First-principles data

We ran r2SCAN on C$_2$TiV [R$\bar{3}$m] and found that its average DOS within approximately ±0.2 eV of the Fermi level is 0.398 states/eV per atom and its mean Fermi velocity ⟨v$_F$⟩ is 4.302 10⁵ m/s.
When AsIn$_3$NP [P3m1] is calculated with LDA, the average DOS within approximately ±0.2 eV of the Fermi level is 0.117 states/eV per atom.
We ran AM05 on FeNi$_2$Pt [P$\bar{6}$m2] (under uniaxial strain of -2.4% in the [1$\bar{1}$00] direction) and found that its average DOS within approximately ±0.2 eV of the Fermi level is 1.058 states/eV per atom, its mean Fermi velocity ⟨v$_F$⟩ is 3.002 10⁵ m/s, its spin polarisation of the electronic states near the Fermi level is -62.37 % and its maximum site-projected spin moment is 2.646 μ_B.
When rock-salt manganese monotelluride [Fm$\bar{3}$m] is calculated with PBE (remark: not the ground state), the average DOS within approximately ±0.2 eV of the Fermi level is 0.664 states/eV per atom, the mean Fermi velocity ⟨v$_F$⟩ is 5.131 10⁵ m/s, the spin polarisation of the electronic states near the Fermi level is -22.53 %, the VRH shear modulus G is 28.84 GPa, the Young's modulus (Voigt–Reuss–Hill average) is 70.81 GPa and the elastic stiffness c11 is 99.50 GPa. Experimentally, MnTe (F-43m) has a Young's modulus of 34 GPa (film, nanoindentation on the).
When a 2D sheet of niobium(IV) sulfide (NbS$_2$) (uniaxially strained in-plane by -3%, normal to a shortest lattice vector) is calculated with LDA, the average DOS within approximately ±0.2 eV of the Fermi level is 0.831 states/eV per atom.
We ran PW91 on L12 Pt$_3$Sn and found that its average DOS within approximately ±0.2 eV of the Fermi level is 0.295 states/eV per atom and its mean Fermi velocity ⟨v$_F$⟩ is 3.003 10⁵ m/s.
We ran PBE on NiRu [R$\bar{3}$m] (-1% (0001) biaxial strain) and found that its average DOS within approximately ±0.2 eV of the Fermi level is 1.381 states/eV per atom, its ΔE vs. the undeformed cell is 4.683 meV/atom and its average in-plane normal stress (+ tensile, − compressive) is -5.854 GPa.
We ran WC on N$_5$NbTi$_4$ [R$\bar{3}$m] (under uniaxial strain of +1.6% in the [0001] direction) and found that its average DOS within approximately ±0.2 eV of the Fermi level is 0.416 states/eV per atom.
When a sheet of AlVSe2Te2 is calculated with PBEsol, the average DOS within approximately ±0.2 eV of the Fermi level is 0.447 states/eV per atom, the spin polarisation of the electronic states near the Fermi level is 39.18 % and the maximum site-projected spin moment is 0.711 μ_B.
We ran PBEsol on ordered Ta$_{0.5}$Nb$_{0.5}$N [P$\bar{6}$m2] (+1.8% shear deformation between [1$\bar{1}$00] and [0001]) and found that its average DOS within approximately ±0.2 eV of the Fermi level is 0.191 states/eV per atom, its mean Fermi velocity ⟨v$_F$⟩ is 4.573 10⁵ m/s, its ΔE vs. the undeformed cell is 2.315 meV/atom and its shear stress is 3.971 GPa.
We ran RPBE on BiCu$_6$Ga [P$\bar{6}$m2] (-1% (0001) biaxial strain) and found that its average DOS within approximately ±0.2 eV of the Fermi level is 0.309 states/eV per atom.
We ran LDA on AlIInP [P4mm] and found that its average DOS within approximately ±0.2 eV of the Fermi level is 0.329 states/eV per atom and its mean Fermi velocity ⟨v$_F$⟩ is 6.310 10⁵ m/s.
When MnP-type nickel monogermanide (under uniaxial strain of -0.8% in the [100] direction) is calculated with PW91, the average DOS within approximately ±0.2 eV of the Fermi level is 0.277 states/eV per atom.
We ran PBEsol on AsGa$_4$NP$_2$ [R3m] and found that its average DOS within approximately ±0.2 eV of the Fermi level is 0.062 states/eV per atom.
We ran PBE on AgGa$_2$S$_4$ [I4/mmm] and found that its average DOS within approximately ±0.2 eV of the Fermi level is 0.602 states/eV per atom.
When CNNbZr [R3m] (under 2.5 GPa) is calculated with PBE, the average DOS within approximately ±0.2 eV of the Fermi level is 0.335 states/eV per atom and the mean Fermi velocity ⟨v$_F$⟩ is 6.566 10⁵ m/s.
When C$_5$NbTa$_2$Ti$_2$ [R3m] is calculated with PBEsol, the average DOS within approximately ±0.2 eV of the Fermi level is 0.318 states/eV per atom.
When RuBr3 [P63/mcm] (-1.2% biaxial strain in the (0001) plane) is calculated with r2SCAN+rVV10, the average DOS within approximately ±0.2 eV of the Fermi level is 0.694 states/eV per atom.
When Ag$_5$Eu [P6/mmm] (-1% (0001) biaxial strain) is calculated with PBE (remark: doubtful), the average DOS within approximately ±0.2 eV of the Fermi level is 0.872 states/eV per atom and the spin polarisation of the electronic states near the Fermi level is 56.55 %.
We ran SCAN on CoB [Pnma] (at 10 GPa) (remark: doubtful) and found that its average DOS within approximately ±0.2 eV of the Fermi level is 0.147 states/eV per atom.
We ran PBEsol on In2BSb3 [P-3m1] (+2% biaxial strain in the (11-20) plane) and found that its average DOS within approximately ±0.2 eV of the Fermi level is 0.443 states/eV per atom and its average in-plane normal stress (+ tensile, − compressive) is 1.778 GPa.
We ran rev-vdW-DF2 on NaAg4Sb2 [R-3m] and found that its average DOS within approximately ±0.2 eV of the Fermi level is 0.309 states/eV per atom.
We ran revTPSS on tungsten tetraboride (WB$_4$) [Immm] and found that its average DOS within approximately ±0.2 eV of the Fermi level is 0.079 states/eV per atom.
We ran PBE on Fe$_3$O$_6$Ti [R3] (-1% (0001) biaxial strain) and found that its average DOS within approximately ±0.2 eV of the Fermi level is 0.592 states/eV per atom, its spin polarisation of the electronic states near the Fermi level is -62.83 %, its maximum site-projected spin moment is 3.571 μ_B, its ΔE vs. the undeformed cell is 2.365 meV/atom and its average in-plane normal stress (+ tensile, − compressive) is -3.145 GPa.
When Ni3In2Bi2 [C2/m] (+1.5% biaxial strain in the (100) plane) is calculated with r2SCAN, the average DOS within approximately ±0.2 eV of the Fermi level is 0.506 states/eV per atom, the ΔE vs. the undeformed cell is 3.100 meV/atom and the average in-plane normal stress (+ tensile, − compressive) is 1.619 GPa.
When Bi$_2$Cl$_2$ScTa [P2/m] is calculated with rev-vdW-DF2, the average DOS within approximately ±0.2 eV of the Fermi level is 0.465 states/eV per atom.
When indium metal (In) [I4/mmm] is calculated with SCAN, the average DOS within approximately ±0.2 eV of the Fermi level is 0.457 states/eV per atom and the mean Fermi velocity ⟨v$_F$⟩ is 15.35 10⁵ m/s.
We ran LDA+SOC on δ-hafnium(III) nitride and found that its average DOS within approximately ±0.2 eV of the Fermi level is 0.299 states/eV per atom and its mean Fermi velocity ⟨v$_F$⟩ is 10.83 10⁵ m/s.
We ran PBE on C$_3$GeSn$_4$ [P$\bar{4}$m2] and found that its average DOS within approximately ±0.2 eV of the Fermi level is 0.165 states/eV per atom.
We ran PBEsol on B2 RhAl [Pm-3m] (at 10 GPa) and found that its average DOS within approximately ±0.2 eV of the Fermi level is 0.239 states/eV per atom, its mean Fermi velocity ⟨v$_F$⟩ is 6.123 10⁵ m/s and its melting point is 3105 K. Measurements on RhAl (Pm-3m) at ambient pressure find a melting point of 2333 K (phase-diagram study by thermal analysis).
When NiPdPt$_2$ [Pmmm] (under uniaxial strain of -1.2% in the [010] direction) is calculated with LDA, the average DOS within approximately ±0.2 eV of the Fermi level is 1.800 states/eV per atom, the mean Fermi velocity ⟨v$_F$⟩ is 2.728 10⁵ m/s and the maximum site-projected spin moment is 0.000 μ_B.
We ran PBE on CoPdPt [P3m1] and found that its average DOS within approximately ±0.2 eV of the Fermi level is 1.118 states/eV per atom, its mean Fermi velocity ⟨v$_F$⟩ is 3.656 10⁵ m/s, its spin polarisation of the electronic states near the Fermi level is -66.51 %, its maximum site-projected spin moment is 2.018 μ_B, its direction-averaged Drude plasma frequency is 6.559 eV and its intraband plasma energy for polarisation parallel to the basal plane is 7.083 eV.